Calculated properties

We ran HSE06 on Ca$_{6}$MnO$_{8}$ (calcium manganese oxide) (Fm$\bar{3}$m) and found that its theoretical minimum direct band gap is 3.84 eV.

We ran r2SCAN+rVV10 on Na$_{3}$BiNp$_{2}$Se$_{6}$ (sodium bismuth neptunium selenide) (C2/m) and found that its largest magnetic moment from the spin density integrated over an atomic sphere is 3.74 Bohr magnetons.

We ran r2SCAN+rVV10 on RbSbOSe (Cc) and found that its rubidium 4p occupation number per atom is 6.0, its VBM-referenced center of mass of the occupied Rb 4p partial DOS is -10.36 eV, its antimony 5s occupation number per atom is 1.6, its VBM-referenced center of mass of the occupied Sb 5s partial DOS is -7.43 eV, its antimony 5p occupation number per atom is 1.9 and its VBM-referenced center of mass of the occupied Sb 5p partial DOS is -3.45 eV.

We ran r²SCAN on ordered Ba$_{0.4}$Sr$_{0.6}$Nb$_{2}$O$_{6}$ (P1) and found that its shortest Nb–O bond length is 1.82 angstrom, its shortest Sr–O bond length is 2.58 angstrom and its shortest Ba–O bond length is 2.71 angstrom.

When ordered CsI$_{0.25}$Br$_{0.75}$ (Cmmm) is calculated with r2SCAN+rVV10, the cesium 5p occupation number per atom is 6.0, the VBM-referenced center of mass of the occupied Cs 5p partial DOS is -6.63 eV, the iodine 5p occupation number per atom is 5.8, the VBM-referenced center of mass of the occupied I 5p partial DOS is -0.20 eV, the bromine 4p occupation number per atom is 5.8 and the VBM-referenced center of mass of the occupied Br 4p partial DOS is -0.62 eV.

When T-GdTaO$_{4}$ is calculated with r²SCAN, the atomic volume is 12.8 Å3/atom. Experiment gives GdTaO4 (P2/c) a volume of 12.61 Å³/atom (diffraction).

When Ag$_{2}$PdBr$_{4}$ (silver palladium bromide) (Cmce) is calculated with r2SCAN+rVV10, the atomic volume is 25.9 Å3/atom.

When LiSc(CN2)2 (Pbcn) is calculated with r²SCAN, the average Li Bader charge is 0.91 e, the average Sc Bader charge is 2.08 e, the average C Bader charge is 1.80 e and the average N Bader charge is -1.65 e.

We ran r²SCAN on Na$_{2}$Cm$_{2}$Ti$_{3}$O$_{10}$ (I4/mmm) and found that its electric field gradient V$_{zz}$ at Na is -0.68 ×10²¹ V/m², its asymmetry parameter of the electric field gradient at Na is 0.00, its absolute value of eQV_zz/h at the sodium nucleus is 1.71 MHz and its frequency of the uppermost Na NQR line is 0.854 MHz.

When YScZn$_{3}$ intermetallic (C2/m) is calculated with r²SCAN, the interband ε$_{2}$ at 3 eV is 9.8 and the interband ε$_{2}$ at 5 eV is 6.6.

When Sc$_{4}$Pd$_{3}$Pt$_{2}$ intermetallic (C2/m) is calculated with r²SCAN, the interband ε$_{2}$ at 0.5 eV is 70, the interband ε$_{2}$ at 0.75 eV is 50, the interband ε$_{2}$ at 1 eV is 34, the interband ε$_{2}$ at 1.25 eV is 26, the interband ε$_{2}$ at 1.5 eV is 18 and the interband ε$_{2}$ at 2 eV is 12.

We ran r2SCAN+rVV10 on BaCu$_{2}$Bi$_{2}$ intermetallic (P4/nmm) and found that its reflectance trough wavelength is 750 nm and its reflectance at the dip minimum is 36 %.